Calculations on a two-dimensional (2D) nanosheet of GeBiSbTe₄ (+2% in-plane uniaxial strain perpendicular to the shortest lattice vector) with GGA-PBE yield an IP of 5.04 eV.
Calculations on rhombohedral In₅Al₂P₄As₃ (R3m, #160) with r2SCAN meta-GGA yield a me* of 0.07 m_0.
With GGA-PBE, we obtain for Sn2GeSiO8 (C2/m) an average volume per atom of 10.7 Å3/atom.
With HSE06 hybrid DFT, we obtain for rhombohedral In₅P₂As₂Sb (R3m, #160) a calculated bandgap energy of 0.00 eV.
With GGA-PBE, we obtain for monoclinic ordered Ta₀.₅Nb₀.₅N (C2, #5) (+1% (010) biaxial strain, out-of-plane dimension fixed) a mean nearest-neighbour distance of 2.100 angstrom, a shortest Ta–neighbor distance in the first coordination shell of 2.048 angstrom and a longest Ta–X distance (X = first-shell neighbor) of 2.191 angstrom.
Experimentally, unstrained AlN (2H, P63mc) has a band gap of 6.2 eV (300 K). Calculations on AlN ((112̄0) biaxial strain, ε = -4.5%) with PBEsol0 yield a calculated bandgap energy of 6.28 eV.
Calculations on rhombohedral ordered Ge₀.₇Si₀.₃ (R3m, #160) with HSEsol yield a calculated bandgap energy of 0.98 eV.
With GW (G0W0@PBE), we obtain for tetragonal ordered AlAs₀.₅Sb₀.₅ (P4̄m2, #115) (uniaxial ε_[110] = +2%, ε⊥ = 0) a calculated minimum direct band gap of 1.132 eV.
With GGA-PBEsol, we obtain for tetragonal ordered Hf₀.₅Zr₀.₅Se₂ (I4̄m2, #119) an average volume per atom of 25.3 Å3/atom.
With GGA-PBEsol, we obtain for tetragonal AlIn₂GaAs₄ (P4̄2m, #111) (under uniaxial strain of +0.8% in the [001] direction) (remark: doubtful: the gap is so narrow that the bands may be inverted) a reciprocal of the direction-averaged inverse hole effective mass of 0.045 m_0.
With SevenNet-0+D3(BJ) (machine-learned potential), we obtain for orthorhombic CuGaS₂ (Amm2, #38) an E_f of -0.57 eV per atom.
Calculations on hexagonal Pb₃C₂Ge (P6₃mc, #186) with GGA-PBEsol yield a near-Fermi-level density of states (DOS, window half-width ≈ 0.4 eV) of 0.291 states/eV per atom.
Calculations on monoclinic AgAu₃S₂ (C2/m, #12) with HSE06@PBE yield a calculated bandgap energy of 0.96 eV.
With rev-vdW-DF2, we obtain for SnWTe4 (P-6m2) (-1.5% biaxial strain in the (0001) plane) a perpendicular strain ε⊥ along the (0001) normal of 0.742 %.
With PBEsol+D3(BJ), we obtain for tetragonal LaAlSi (I4₁md, #109) ((001) biaxial strain, ε = +2%) an E_strain of 8.429 meV atom⁻¹ and an average in-plane normal stress (+ tensile, − compressive) of 3.038 GPa.
Measurements on InN (P63mc) at ambient pressure find a volume of 15.39 Å³/atom (diffraction). Calculations on rock-salt InN (Fm3̄m, #225) (10 GPa) with optB88-vdW yield an average volume per atom of 12.6 Å3/atom.